1. MnP2SnS6 in C2, nanosheet, 1 monolayer: rev-vdW-DF2 magnetic moment 0.50 Bohr magnetons per atom
2. AlCo in P-6m2, (11-20) surface, 6.8 Å film: PBE magnetic moment 0.39 Bohr magnetons per atom
3. CrGe2S3 in Immm: PBEsol magnetic moment 0.67 Bohr magnetons per atom
4. FeVBr6 in R3, nanosheet, 1 monolayer: LDA (remark: not the ground state) magnetic moment 0.75 Bohr magnetons per atom
5. Rh3Si2, (0001) film, about 10 Å thick, with Co for the outermost Rh: LDA magnetic moment 0.00 Bohr magnetons per atom
6. tetragonal rutile vanadium dioxide (001) surface, 7.0 Å thick: revPBE magnetic moment 0.20 Bohr magnetons per atom
7. L10 PtCo: PBEsol magnetic moment 1.10 Bohr magnetons per atom; vs expt.: net moment = 1.2 μB/atom
8. Sn2VS3Se3 in Cm, nanosheet, N = 2 layers: PBE+D3(BJ) magnetic moment 0.07 Bohr magnetons per atom
9. Ni3VTe8 in C2/m: rVV10 magnetic moment 0.15 Bohr magnetons per atom
10. tetrataenite (FeNi): PBEsol magnetic moment 1.58 Bohr magnetons per atom; vs expt.: FeNi (alloy, Fm-3m): saturation moment per atom = 1.64 μB (magnetic induction)
11. FeCo, (11-20)-cut slab, ca. 9 Å thick, outermost iron exchanged for manganese: r2SCAN+rVV10 (remark: doubtful: the cells may differ in a second way, such as a distortion that only some of them made, so their differences needn't come from the stated change) magnetic moment 2.57 Bohr magnetons per atom
12. TiVO4 in Pmc21: r2SCAN magnetic moment 0.17 Bohr magnetons per atom